Within SevenNet-l3i5 (machine-learned potential), gold indium selenide (AuInSe₂) (P3m1, trigonal) (remark: without LO-TO splitting) is found to have a top optical phonon of 177 cm⁻¹.
barium bismuth tantalum oxide (Ba₂BiTaO₆) (P4/mmm, tetragonal) was studied in PBEsol, where its volume equals 16.0 Å³ per atom.
Within PBEsol, scandium aluminum nitride (Sc₂AlN₃) (P-3m1, trigonal) is found to have an energy of formation of -1.80 eV per atom.
the Nb-W-Mo compound NbW₃Mo₂ (Amm2, orthorhombic) was studied in PET-MAD-S 1.6 (machine-learned potential), where its volume equals 16.2 Å³ per atom.
Ge₂Ga₂Se₅ (P-3m1, trigonal) was studied in r2SCAN+rVV10, where its density of states within about 0.2 eV of the Fermi level equals 0.135 states/eV per atom.
wurtzite silicon carbide (under uniaxial strain of -1.5% in the [11-20] direction) was studied in HSE06@PBE, where its calculated smallest direct gap equals 5.117 eV. Experiment gives unstrained SiC (3C, F-43m) a smallest direct gap of 6.0 eV (298 K).
cubic rubidium calcium chloride was studied in GW (G0W0@PBE), where its calculated smallest direct gap equals 7.894 eV.
Within LDA, hafnium tantalum vanadium nitride (HfTaV₄N₆) (P3m1, trigonal) ((10-10) in-plane biaxial strain of -2.4%, no out-of-plane cell relaxation) is found to have a calculated band gap of 0.00 eV.
copper indium scandium oxide (Cu₂InScO₄) (P2/m, monoclinic) was studied in PBEsol, where its mean electron mass equals 0.68 electron masses.
Within optB86b-vdW, hexagonal-diamond Ge (P63/mmc) (-2.4% biaxial strain in the (10-10) plane) (remark: doubtful: the k-mesh, or the interpolation on it, may be too coarse) is found to have a lowest optical phonon at the zone centre (negative if imaginary) of 40.00 cm⁻¹.
Within PBE+D3, Cs4SnPI3 (P-6m2) (+1.5% uniaxial strain along [0001], other dimensions held) (remark: doubtful) is found to have an energy relative to the unstrained cell of 1.844 meV/atom.
Within MACE-MPA-0 (machine-learned potential), yttrium indium gallium oxide (YInGa₂O₆) (P-3m1, trigonal) is found to have a volume of 12.4 Å³ per atom.
Within PET-OMAD-S (machine-learned potential), ZnSiN2 (P3m1) is found to have an energy of formation of -0.62 eV per atom.
Within PBEsol, yttrium orthoaluminate (R-3c, rhombohedral) ((0001) biaxial strain, ε = +2%) is found to have a volume of 10.4 Å³ per atom. When unstrained YAlO3 (P63/mmc) is measured, the volume is 12.34 Å³/atom (diffraction).
A sheet of lead tin oxide (PbSn₃O₄) (ε = +2.4% along the shortest lattice translation, zero transverse strain) was studied in HSE06@PBE (remark: doubtful), where its electron affinity equals 1.88 eV.
TaNb2N3 (Cm) (+0.75% uniaxial strain along [010]) was studied in PBEsol, where its calculated band gap equals 0.00 eV.
hafnium vanadium oxide (Hf₁₁VO₂₄) (Pmm2, orthorhombic) was studied in HSE06, where its net moment equals 0.03 μB per atom.
Within PBEsol+SOC, a sheet of germanium selenide is found to have a calculated band gap of 0.84 eV.
Within PBEsol, titanium tungsten oxide (TiWO₅) (Pm, monoclinic) is found to have a volume of 11.9 Å³ per atom.
the K-Ag-Au-Bi compound K₄AgAuBi₂ (C2/m, monoclinic) ((100) biaxial strain, ε = -1%) was studied in PBE, where its mean electron mass equals 0.21 electron masses.
Within PBE, a sheet of ordered Bi₂S₁.₅Te₁.₅ (uniaxially strained in-plane by +1%, normal to a shortest lattice vector) (remark: doubtful) is found to have a hole mass (harmonic mean over directions) of 0.740 m_e.
Within LAK, calcium orthogermanate (P-3m1, trigonal) (remark: doubtful: it includes the strain energy of another functional's geometry) is found to have an energy of formation of -2.63 eV per atom.
Within HSE06, NbP (F-43m) is found to have a calculated band gap of 0.00 eV. When NbP (non-centrosymmetric tetragonal, I41md) is measured, the band gap is 0 eV (metallic, no gap).
ordered In₀.₄Ga₀.₆Sb (R3m, rhombohedral) ((0001) biaxial strain, ε = -1%) was studied in PBE, where its strain normal to the (0001) plane equals 0.542 %.
Within PBEsol, gallium aluminum phosphide (GaAl₂P₃) (C222₁, orthorhombic) is found to have a volume of 20.4 Å³ per atom.
Within PBEsol, cesium lead telluride (Cs₂PbTe₃) (Cmcm, orthorhombic) is found to have an energy of formation of -0.66 eV per atom.
the Ba-In compound BaIn (Pm-3m, cubic) was studied in r²SCAN, where its calculated band gap equals 0.00 eV.
the Au-In-Pb compound Au₂In₆Pb (P-3m1, trigonal) was studied in PBEsol, where its density of states within about 0.4 eV of the Fermi level equals 0.366 states/eV per atom.
Within PBE, cesium sodium yttrium chloride (Fm-3m, cubic) is found to have a volume of 32.0 Å³ per atom. When Cs2NaYCl6 (Fm-3m) is measured, the volume is 30.97 Å³/atom (diffraction).
Within PBEsol, ilmenite-type manganese metagermanate (R-3, rhombohedral) is found to have a mean electron mass of 0.32 electron masses.
Within LDA, ordered Ta₀.₇₅Nb₀.₂₅S₂ (Imm2, orthorhombic) (remark: doubtful) is found to have a density of states within about 0.4 eV of the Fermi level of 0.628 states/eV per atom.
ordered Mg₀.₅Zn₀.₅O (P-4m2, tetragonal) was studied in PBE, where its mean electron mass equals 0.27 electron masses.